We ran r2SCAN+rVV10 on Cs₂Ag₂CdAs₂ in C2/m and found that its mass density is 4.60 g cm⁻³, its E_hull (compound itself excluded from the hull) is 85 meV per atom and its cohesive energy Ec is 2.53 eV per atom.

We ran r2SCAN+rVV10 on AgZn2GaS4 in Pmn21 and found that its net magnetic moment μ is 0.00 μB per atom.

When ScZrPt₆ in R3̄m is calculated with DFT (r2SCAN), the mass density is 16.96 g cm⁻³, the E_hull (compound itself excluded from the hull) is -3 meV per atom, the cohesive energy Ec is 6.61 eV per atom and the electronic density of states at the Fermi level N(EF) is 0.42 per eV per atom.

We ran DFT (r2SCAN) on ZnAl2Si2 in Cmcm and found that its formation energy from the elements is 0.05 eV per atom.

We ran AFQMC on cohesion (with the RPA's size correction) on NaLiS in P-62m and found that its auxiliary-field QMC cohesive energy E_coh is 3.31 eV per atom and its correlation fraction of the cohesive energy (E_coh^corr/E_coh) is 32 %.

We ran DFT (r2SCAN) on SrCo₂NbN₃ in Cmcm (remark: the magnetic order is undecided) and found that its net magnetic moment μ is 0.00 μB per atom.

When CaV₆Tc₄O₂₄ in R3̄ is calculated with hybrid DFT (HSE06), the formation energy from the elements is -2.21 eV per atom.

When TiTa₃C in P2₁/m is calculated with DFT (r2SCAN), the formation energy from the elements is -0.40 eV per atom.

We ran the RPA on a reaction (on r2SCAN's orbitals) on Rh₄Zn₃Ge in Im3̄m (reaction: release_Zn) and found that its RPA energy change ΔE on decomposition yielding solid Zn is 0.95 eV per Zn atom.

We ran r2SCAN+U+rVV10 on HfSnGeO₆ in P4₂nm (spin-paired calculation) and found that its mass density is 7.66 g cm⁻³.

We ran DFT (r2SCAN) on InRhTiO₅ in P2₁/c and found that its mass density is 6.47 g cm⁻³, its E_hull (compound itself excluded from the hull) is 13 meV per atom and its cohesive energy Ec is 5.43 eV per atom.

We ran r2SCAN+rVV10 on cobaltous fluoride in Pbcn and found that its maximum local moment m_max is 2.60 μ_B, its magnetic polarization J is 0.00 T and its energy gain of the FM state over the most stable alternative spin configuration is -21 meV per magnetic atom. As measured, CoF2 (rutile, P42/mnm) has an ordered moment of 2.57 μB (powder, for Co, neutron diffraction).

When ErYSeO₆ in P312 is calculated with r2SCAN+rVV10, the formation energy from the elements is -2.46 eV per atom.

We ran r2SCAN+U on AcTiO₃ in Pnma and found that its mass density is 8.13 g cm⁻³ and its E_hull (compound itself excluded from the hull) is -69 meV per atom.

When Bi₂NiHfO₆ in P2₁/c is calculated with r2SCAN+U+rVV10, the formation energy from the elements is -2.03 eV per atom.

When VMoS₄F in C2/m is calculated with r2SCAN+rVV10, the calculated energy gap is 0.00 eV.